Computed values

Pb3SSeTe (space group P3m1), (11-20) surface, 8.9 Å film | r²SCAN | conduction band minimum below the vacuum level: 3.49 eV
HgSb4 (space group P21/c) | PBE | volume per atom: 34.5 Å³ per atom
GeSiO4 (space group P-421m), (100) surface, 4.4 Å film | LDA | conduction band minimum below the vacuum level: 4.29 eV
HfTiSbP (space group P63mc) | PBEsol | electronic DOS in a window of about ±0.4 eV centered on the Fermi energy: 0.369 states/eV per atom
orthorhombic ordered Zr0.5Ti0.5O2 (space group Pmc2_1, #26), N_O defect (next to 2 Zr), 1 out of 16 | PBE | unit-cell parameter a: 3.901 Å | unit cell dimension b: 9.530 Å | lattice constant c: 6.203 Å | mean distance between the dopant and its 2 nearest neighbours: 2.042 Å | ΔV/V (per-atom volumes): 1.250 %
corderoite (Hg3S2Cl2) (space group I2_13, #199), Se_Cl defect, Se doping level: 12.5% | LDA | M_tot per cell: 0.998 μ_B | max. atomic spin moment ms: 0.405 μ_B
orthorhombic PtPdSi2 (space group Pmn2_1, #31), Zn_Pt defect, Zn doping level: 12.5% | PBEsol | unit-cell parameter a: 3.545 Å | unit cell dimension b: 5.546 Å | lattice constant c: 5.997 Å | mean distance between the dopant and its 10 nearest neighbours: 2.650 Å | ΔV/V (per-atom volumes): 0.119 %
hexagonal Ni2Al5 (space group P6_3/mmc, #194), Co_Ni defect (9-fold site), 1 out of 8 | r2SCAN+rVV10 | electronic DOS in a window of about ±0.4 eV centered on the Fermi energy: 0.331 states/eV per atom
monoclinic LuGaO3 (space group C2/m, #12), (001) surface, thickness t = 6.0 Å | PBEsol | average nearest-neighbor distance: 1.888 Å | height difference between the highest and lowest nuclei in the film: 4.718 Å | smallest interatomic separation: 1.778 Å
ZrTa2C3 (space group Immm), (001) surface, 19.3 Å film | PBE | work function φ: 4.26 eV
monoclinic Ni3Sn4 (space group C2/m, #12) | PBE | smallest interatomic separation: 2.555 Å
trigonal Hf2ZrS6 (space group P-3m1, #164), v_Zr^0 defect, supercell size: 36 atoms, reference: pure elements | PET-OMat-S (machine-learned potential) (remark: doubtful: it includes the strain energy of another functional's geometry) | ΔEf: 8.93 eV
hexagonal ordered Ti2In0.5Al0.5N (space group P-6m2, #187), v_Ti^0 defect (site 1 of 2), supercell size: 32 atoms, reference: pure elements | PBE | ΔEf: 3.36 eV
hexagonal GeSiCSn (space group P6_3mc, #186), Si_Sn^0 defect, simulation box of 32 atoms | MS2 | electronic DOS in a window of about ±0.4 eV centered on the Fermi energy: 0.066 states/eV per atom
akimotoite (MgSiO3) (space group R-3), (0001) surface, 18.3 Å film | PBE | surface energy γ: 0.99 J m⁻²
ZrTi2N3 (space group P-3m1), neutral Zr vacancy, 24-atom cell | LDA | electronic DOS in a window of about ±0.4 eV centered on the Fermi energy: 0.351 states/eV per atom
skippenite (Bi2Se2Te) (space group R-3m) | PBE0@PBE | calculated Eg^dir: 1.478 eV [expt.: Bi2Se2Te (alloy, R-3m): band gap 0.25 eV (ARPES at 10-80 K)]
monoclinic ordered Cd0.25Mg0.25Zn0.5S0.75Se0.25 (space group Cm, #8) | r²SCAN | hole effective mass mh* harmonically averaged over directions: 0.481 m_0 | E_mix (ref. CdZn3S3Se and CdMg3S3Se, both R3m): 5.567 meV/atom
monoclinic YGaInN3 (space group Cc, #9) | PET-MAD-S 1.6+D3(BJ) (machine-learned potential) | GH: 53.12 GPa | E_Hill: 141.9 GPa | highest Γ-point phonon frequency of the simulation cell: 669.4 cm^-1
alpha-Ta2C (space group P-3m1) | PBEsol | volume per atom: 13.6 Å³ per atom [expt.: volume 13.77 Å³/atom (293 K, diffraction)]
monoclinic ordered Al0.25In0.5Ga0.25N (space group Cm, #8) | PBEsol | volume per atom: 13.1 Å³ per atom
Sb2Se2Te, Si_Sb defect (next to 6 Se) in a sheet, -1.6% in-plane biaxial strain, 7.14% Si doping | HSE06 (remark: doubtful: differences from other cells or methods may come from unequal k-meshes, smearings or other settings) | conduction band minimum below the vacuum level: 4.82 eV
SnSi2Ge3 (space group P3m1), In substituting for Sn, 1 in 4 | LDA (remark: doubtful: it includes the strain energy of another functional's geometry) | substitution energy E_sub: 0.09 eV
η-Ta2N3 (space group Pnma, #62), (100) surface, thickness t = 8.2 Å | PBE | electronic DOS in a window of about ±0.2 eV centered on the Fermi energy: 0.286 states/eV per atom